DFT results

Crystal & Space group & System & Functional & Remark & Result & experiment \\
\hline
Zr2AuAg & Pmmm & - & DFT-PBEsol & - & volume 19 Å³/atom & - \\
BaMgAu$_2$ & R$\bar{3}$m & - & hybrid DFT (HSE06) & - & volume 27 Å³/atom & - \\
Na$_2$CdCl$_4$ & Cmmm & with the lattice vectors of Na$_2$CdBr$_4$ & hybrid DFT (HSE06) & - & calculated band gap 5.1 eV & - \\
ZnSnBi$_2$ & I$\bar{4}$2d & - & DFT (r2SCAN) & - & lattice constant a 6.505 Å; lattice constant c 13.12 Å; density 7.203 g/cm³; mean distance to the nearest neighbour 2.777 Å; shortest distance from Zn to its first shell of neighbours 2.726 Å; longest distance from Zn to its first shell of neighbours 2.726 Å & - \\
Ti2Ru3Al & P4/mmm & +1.2% biaxial strain in the (001) plane & DFT-PBEsol & - & lowest optical phonon at the zone centre (negative if imaginary) 111.6 cm⁻¹ & - \\
aluminium monoxycarbide (Al$_2$CO) & R$\bar{3}$m & (10$\bar{1}$0) biaxial strain, ε = +0.75% & GW (G₀W₀@r2SCAN) & - & calculated band gap 2.1 eV & - \\
ordered Zr$_{0.5}$Ti$_{0.5}$Te$_2$ & P2/m & - & HSE06+D3(BJ) & - & volume 26 Å³/atom & - \\
delta′-niobium(III) nitride & P6$_3$/mmc & -1.6% axial strain in the [0001] direction & HSE12 & - & volume 10 Å³/atom & unstrained NbN (P63/mmc): volume = 10.55 Å³/atom (diffraction) \\
gamma-tungstia & - & +1% axial strain in the [010] direction & DFT (r2SCAN) & doubtful: the cell isn't fully relaxed & energy relative to the unstrained cell -1.059 meV/atom; uniaxial stress, positive in tension -0.556 GPa & - \\
Mo$_2$GaC & R3m & - & DFT (r2SCAN) & - & density 8.644 g/cm³; mean distance to the nearest neighbour 2.269 Å; lattice constant a 3.024 Å; lattice constant c 19.91 Å; mean distance from the Mo site to its 3 nearest neighbours 2.117 Å & Mo2GaC (P63/mmc): density = 8.79 g/cm³ (theoretical density from lattice parameters) \\
niobium(IV) sulfide (NbS$_2$) & R$\bar{3}$m & - & BEEF-vdW & - & volume 21 Å³/atom & - \\
Sc$_3$Au$_2$Cu & P4/mmm & - & SevenNet-0 (machine-learned potential) & - & lowest optical phonon at the zone centre (negative if imaginary) 42.28 cm⁻¹ & - \\
RbScSbH & P3m1 & - & SevenNet-0+D3(BJ) (machine-learned potential) & - & shear modulus (Hill average) 7.26 GPa; Young's modulus (Hill average) 19.62 GPa; elastic constant C11 43.91 GPa; elastic constant C12 29.00 GPa; elastic constant C13 15.32 GPa; elastic constant C33 19.52 GPa & - \\
ordered FrBr$_{0.75}$I$_{0.25}$ & Cmmm & - & LC-ωPBE & - & calculated smallest direct gap 9.465 eV; shear modulus (Hill average) 4.58 GPa; Young's modulus (Hill average) 11.95 GPa; Poisson's ratio (Hill average) 0.304; longitudinal speed of sound in a polycrystal 1.842 km/s; transverse speed of sound in a polycrystal 0.977 km/s & - \\
YSc6InN8 & Cmmm & - & DFT-PBEsol & - & hole mass (harmonic mean over directions) 0.387 m_e; shear modulus (Hill average) 140.3 GPa; Young's modulus (Hill average) 341.7 GPa; Poisson's ratio (Hill average) 0.218; longitudinal speed of sound in a polycrystal 8.668 km/s & - \\
K$_3$O$_4$F & I4/mmm & - & hybrid DFT (HSE06) & - & volume 18 Å³/atom & - \\
BSiPN$_4$ & R3 & (10$\bar{1}$0) biaxial strain, ε = +4.5% & PET-MAD-S 1.6+D3(BJ) (machine-learned potential) & - & volume 13 Å³/atom & - \\
Hf$_2$CuNi$_3$Al$_2$ & P$\bar{4}$m2 & - & PET-OMat-S (machine-learned potential) & - & formation energy -0.6 eV/atom & - \\
Sc$_4$Zr$_3$TiIn$_4$ & C2/m & - & DFT (r2SCAN) & - & density of states within about 0.4 eV of the Fermi level 0.652 states/eV per atom; spin polarisation near the Fermi level 17.27 %; highest zone-centre vibration of the computed cell 235.9 cm⁻¹; largest spin moment on one atom 1.703 μB & - \\
Bi$_3$FeO & Pm$\bar{3}$m & with the lattice vectors of Bi$_3$GaO & PBEsol+DMFT & - & largest lasting moment of a d shell in the paramagnet 2.855 μB; largest instantaneous moment of a d shell 2.922 μB & - \\
InGaAl2O6 & R3m & - & MACE-MPA-0 (machine-learned potential) & - & formation energy -2.4 eV/atom & - \\
Rb2CsKAg4Se4 & C2/m & on the lattice of Rb2CsKAg4Te4 & hybrid DFT (HSE06) & without LO-TO splitting & highest zone-center phonon frequency 127 cm-1 & - \\
Zn2Pb2SnS5 & R3m & - & DFT-PBEsol & - & density 6.455 g/cm³; mean distance to the nearest neighbour 2.662 Å; lattice constant a 3.875 Å; lattice constant c 48.92 Å; mean distance from the Zn site to its 6 nearest neighbours 2.600 Å & - \\
V$_2$AuC & R$\bar{3}$m & - & DFT (r2SCAN) & - & density of states within about 0.2 eV of the Fermi level 0.595 states/eV per atom; mean Fermi velocity 3.495 10⁵ m/s; Drude plasma energy (mean over directions) 4.345 eV; Drude plasma energy (in the basal plane) 4.715 eV; Drude plasma energy (along c) 3.486 eV; resistivity times mean free path, ρλ (mean over directions) 11.18 10⁻¹⁶ Ω m² & - \\
In2BN2P & Imm2 & - & DFT (r2SCAN) & - & lowest optical phonon at the zone centre (negative if imaginary) 109.6 cm⁻¹ & - \\
Zn$_2$Cd$_2$SeS$_2$Te & Cm & - & HISS & - & volume 25 Å³/atom & - \\
CaMg2PAs & P3m1 & - & vdW-DF3-opt1 & - & calculated smallest direct gap 2.018 eV & - \\
aluminum orthoniobate (AlNbO$_4$) & P2/c & - & DFT (r2SCAN) & - & volume 10 Å³/atom & - \\
BaAlAuGa$_2$ & Imm2 & - & DFT-PBEsol & - & formation energy -0.6 eV/atom & - \\
ordered Hf$_{0.5}$Zr$_{0.5}$Si & Amm2 & with the lattice vectors of HfZrGa$_2$ & WC & - & density of states within about 0.2 eV of the Fermi level 0.296 states/eV per atom; mean Fermi velocity 4.285 10⁵ m/s & - \\
HfSnO$_4$ & Cmmm & 1/1 SL & DFT (r2SCAN) & - & density 8.128 g/cm³; mean distance to the nearest neighbour 2.071 Å; lattice constant a 6.769 Å; lattice constant b 6.819 Å; lattice constant c 3.198 Å; mean distance from Sn to its 6 nearest neighbours 2.074 Å & - \\
Sr$_2$CaSnTe$_2$Se$_2$ & P2/m & - & LDA (VWN) & - & calculated band gap 1.6 eV & - \\